{"compound": "spinel CdCr2S4", "space_group": "Fd-3m", "method": "r2SCAN, with HSE06's ε∞", "remark": "with the DFT code's ε∞", "εs": 10.4, "lab value": "static permittivity = 9.79 (spinel, 300 K)"}
{"compound": "hexagonal K3SmGa3B12S12I", "space_group": "P6_322", "method": "GGA-PBEsol", "lattice constant a [Å]": 12.935, "unit-cell edge length c [Å]": 9.156, "lab value": "a = 12.921, c = 9.318 Å (293 K, diffraction)"}
{"compound": "cubic plumbous fluoride", "method": "r2SCAN0", "remark": "of the electrons alone, at long wavelengths", "index of refraction (n)": 1.72, "double refraction": 0.000, "lab value": "refractive index = 1.818 (cubic, single crystal, at 400 nm)"}
{"compound": "GdSi", "space_group": "Pnma", "method": "revPBE", "remark": "in its own antiferromagnetic order", "magnetization M [Bohr magnetons per atom]": 0.00, "lab value": "saturation moment per atom = 3.65 μB (single crystal, in a saturating field, 4.2 K, pulsed-field magnetization up to 40 T)"}
{"compound": "monoclinic Li2In2SiS6", "space_group": "Cc", "system": "geometry: r2SCAN", "method": "r2SCAN0", "calculated minimum vertical gap between the valence and conduction bands [eV]": 4.22, "lab value": "band gap = 3.61 eV"}
{"compound": "cubic AuIn2", "space_group": "Fm-3m", "method": "HSEsol", "heat of formation [eV atom⁻¹]": -0.29, "lab value": "formation enthalpy = -18 kcal/mol, or -0.26 eV/atom (298.15 K)"}
{"compound": "scheelite-type NaIO4", "space_group": "I41/a", "method": "B3LYP", "volume [A^3/atom]": 14.9, "lab value": "volume = 14.18 Å³/atom (diffraction)"}
{"compound": "orthorhombic CoNb2O6 (cobalt(II) niobate)", "space_group": "Pbcn", "method": "r2SCAN0", "heat of formation [eV atom⁻¹]": -2.75}
{"compound": "gadolinium gallium garnet (GGG)", "method": "AM05", "volume [A^3/atom]": 11.8, "lab value": "volume = 11.87 Å³/atom (diffraction)"}
{"compound": "orthorhombic NaV2O5", "space_group": "Pmmn", "method": "GGA-PBEsol", "εs": 12.3, "lab value": "static permittivity = 7.7 (single crystal, along c, 300 K, oscillator fit to infrared reflectivity)"}
{"compound": "huntite-type yttrium aluminium borate", "method": "BLYP", "bulk modulus K [GPa]": 178}
{"compound": "cubic Nd2Zr2O7 (neodymium zirconium oxide)", "space_group": "Fd-3m", "method": "GGA-PBE", "lattice constant a [Å]": 10.764, "lab value": "a = 10.678 Å (pyrochlore)"}
{"compound": "double perovskite barium magnesium tungstate", "method": "B3LYP", "lattice constant a [Å]": 8.184, "lab value": "a = 8.098 Å"}
{"compound": "orthorhombic CsErZnTe3", "space_group": "Cmcm", "method": "rVV10", "volume [A^3/atom]": 36.1, "lab value": "volume = 35.01 Å³/atom (153 K, diffraction)"}
{"compound": "tetragonal FeGa3 (iron trigallide)", "space_group": "P4_2/mnm", "method": "r2SCAN+rVV10", "cohesive energy per atom [eV atom⁻¹]": 3.62}
{"compound": "kagome-staircase nickel orthovanadate", "method": "vdW-DF3-opt2", "Ni spin magnetic moment ms [μ_B]": 1.44, "lab value": "ordered moment = 2.4 μB (single crystal, for Ni, 0.1 K, single-crystal neutron diffraction)"}